First-principles data

CdHgZnTe3 in P3m1, #156, In_Hg, (0001) biaxial strain ε∥ = -2.4% (ordered-cell indexing), 1 of 4 sublattice sites | PET-MAD-S 1.6 (machine-learned potential) | substitution energy -0.53 eV
S phase (MgCuAl2), (001) facet, film 10.7 angstroms in thickness | LDA | calculated band gap 0.00 eV
(11-20) ZrTi2C surface in P63/mmc, #194, film 6.1 angstroms in thickness | PW91 | density of states within about 0.2 eV of the Fermi level 1.170 states/eV per atom
4H-SnS2 in P63mc | LDA | calculated band gap 0.81 eV [experiment: band gap = 2.22 eV (4-layer polytype, optical absorption)]